First-principles data

We ran DFT-r2SCAN on a (110)-oriented surface of cubic MgScRhZn (#216) (6.8 Å film) and found that its workfunction is 3.95 eV.
When a neutral Rh vacancy in La3Rh2Pt7 (C2/m) (36-atom cell, from the pure elements) is calculated with r2SCAN+rVV10, the formation energy is 0.75 eV.
When a (110)-oriented surface of monoclinic NiSn6Bi (#12) (10.3 Å film) is calculated with SG4, the density of states within about 0.2 eV of the Fermi energy is 0.480 states/eV per atom.
We ran DFT-r2SCAN on the (101) surface of Ti4CuBi2 (I4/mcm) (10.9 Å film) and found that its avg. NN distance rNN is 2.619 Å, its height difference between the highest and lowest nuclei in the film is 9.915 Å and its closest atom–atom distance is 2.387 Å.
When orthorhombic NbC (niobium carbide) (#38) is calculated with DFT-PBEsol (remark: doubtful: it relaxed to a cell whose proportions differ from the given one's by over 8%), the incompressibility is 288 GPa. As measured, NbC (Fm-3m) has a bulk modulus of 281 GPa (powder, synchrotron X-ray diffraction in a diamond anvil cell to 38 GPa).
We ran WC on tetragonal CeAu4ZnGa (#119) (remark: doubtful: it includes the strain energy of another functional's geometry) and found that its ΔHf is -0.48 eV/atom.
We ran DFT-r2SCAN on tetragonal Sr3Ca4 (#139) and found that its density of states within about 0.2 eV of the Fermi energy is 1.379 states/eV per atom.
When an ultrathin sheet of trigonal La2PbI2 (#164) (3 layers) is calculated with HISS+SOC, the calculated bandgap is 0.23 eV.